Calculated properties

compound & symmetry & system & functional & remark & result & experiment \\
\hline
K2Ni2VS4 & P42/mcm & - & r²SCAN & - & cell volume per atom 20.1 Å3/atom & - \\
Hg4O2BrF & P1 & - & HSE & - & calculated band gap 1.69 eV & - \\
orthorhombic CaCsI3 & Pnma & - & r²SCAN+rVV10 & - & cell volume per atom 44.6 Å3/atom & - \\
Lu2Ru3Zn3 & R-3m & - & r²SCAN & - & cell volume per atom 16.2 Å3/atom & - \\
FeCd2LiTe4 & Pm & - & r²SCAN linear response, mean field & - & mean-field T_N from linear-response exchange constants 477 K & - \\
K2Be2O3 & P21/c & - & r²SCAN & - & crystallographic density Dx 2.15 g cm⁻³; signed distance to the hull of all other phases (positive above) 61 meV/atom; E_coh 4.80 eV per atom & - \\
L12 Pd3Lu & - & (1 1 1) slab & r²SCAN & - & surface formation energy 1.58 J m-2 & - \\
CoSc3 & C2/m & - & GGA-PBEsol & - & cell volume per atom 19.5 Å3/atom & - \\
TaZrN3 & R3c & start: r²SCAN & G0W0 from r²SCAN & - & lowest direct bandgap relative to the fundamental bandgap (one-shot GW from r2SCAN) 0.00 eV & - \\
Fe3Y4O12 & P-1 & - & r²SCAN+U & the magnetic order is undecided & largest atomic magnetic moment 3.43 μ_B; magnetization 0.00 T; FM stabilisation energy against the most favourable competing order -7 meV per magnetic atom & - \\
Li3BO3 & R3m & - & HSE & - & calculated Eg^dir 7.66 eV & - \\
Sc3Si & Cmcm & - & GGA-PBE & - & crystallographic density Dx 3.10 g cm⁻³; E_coh 4.68 eV per atom; Fermi-level density of states 0.88 per eV per atom & - \\
AgCuSe & P4/nmm & - & r²SCAN+rVV10 & - & crystallographic density Dx 8.05 g cm⁻³; signed distance to the hull of all other phases (positive above) 47 meV/atom; E_coh 3.43 eV per atom; Fermi-level density of states 0.07 per eV per atom & density 7.91 g/cm³ (tetragonal) \\
Se4S4Cl8 & I4 & - & r²SCAN+D4 & - & crystallographic density Dx 2.36 g cm⁻³; signed distance to the hull of all other phases (positive above) 252 meV/atom & - \\
MgCuLuTe3 & R3m & - & r²SCAN & - & calculated band gap 0.67 eV & - \\
In4IrLi & Cmme & - & r²SCAN & - & crystallographic density Dx 8.41 g cm⁻³; E_coh 3.26 eV per atom; Fermi-level density of states 0.29 per eV per atom & - \\
Ni2CoY & R-3m & - & GGA-PBEsol & - & formation enthalpy -0.30 eV per atom & - \\
Ti2MnO4 & I41/a & - & r²SCAN+U & - & crystallographic density Dx 4.38 g cm⁻³; signed distance to the hull of all other phases (positive above) -2 meV/atom & Ti2MnO4 (spinel, Fd-3m): density 4.37 g/cm³ (pycnometry) \\
Mn2CaP2 & P-3m1 & - & LDA+U & - & spin-spiral twist rate from the generalised Bloch theorem 257 ° per nm & - \\
Ga2Be3B2S9 & Cc & - & r²SCAN & - & cell volume per atom 16.6 Å3/atom & - \\
Rb2PtP2 & Cmcm & - & GGA-PBE & - & crystallographic density Dx 4.61 g cm⁻³; signed distance to the hull of all other phases (positive above) 223 meV/atom; E_coh 3.12 eV per atom; Fermi-level density of states 0.36 per eV per atom & - \\
Cs2InBSe5 & Cc & - & r²SCAN & - & formation enthalpy -0.85 eV per atom & - \\
Na2Cs4Se3 & C2/m & - & GGA-PBE & - & calculated band gap 1.80 eV & - \\
ZrY3Li3O8 & C222 & - & HSE & - & formation enthalpy -3.15 eV per atom & - \\
K2FeO3 & P21/c & - & r²SCAN & - & largest atomic magnetic moment 2.86 μ_B; magnetization 0.00 T; FM stabilisation energy against the most favourable competing order -89 meV per magnetic atom & - \\
GaInMgTe4 & I-4 & - & HSE & - & calculated Eg^dir 2.27 eV & - \\
GdNaTe2 & R-3m & - & r²SCAN+rVV10 & - & crystallographic density Dx 5.72 g cm⁻³; signed distance to the hull of all other phases (positive above) -105 meV/atom; E_coh 4.16 eV per atom & - \\
SnBa2Sb2S6 & P-3 & - & r²SCAN & - & magnetic moment per atom 0.00 μB per atom & - \\
PtTl2F6 & P-3m1 & - & HSE & - & formation enthalpy -1.75 eV per atom & - \\
CuMg2 & P6222 & - & r²SCAN & - & cell volume per atom 17.8 Å3/atom & CuMg2 (Fddd): volume 18.22 Å³/atom (diffraction) \\
TiScRbO4 & P21/m & - & r²SCAN+rVV10 & - & crystallographic density Dx 3.76 g cm⁻³; signed distance to the hull of all other phases (positive above) 47 meV/atom; E_coh 6.30 eV per atom & - \\
Pt2Fe4Y & P42/mnm & double counting: following, kelvin: 600 & PBEsol+DMFT at 600 K, paramagnetic & - & Eg (DMFT, paramagnetic) 0.0 eV; largest screened local moment along one axis from paramagnetic DMFT 2.5 μ_B; largest single-axis instantaneous local moment from dynamical mean-field theory 2.82 μ_B & - \\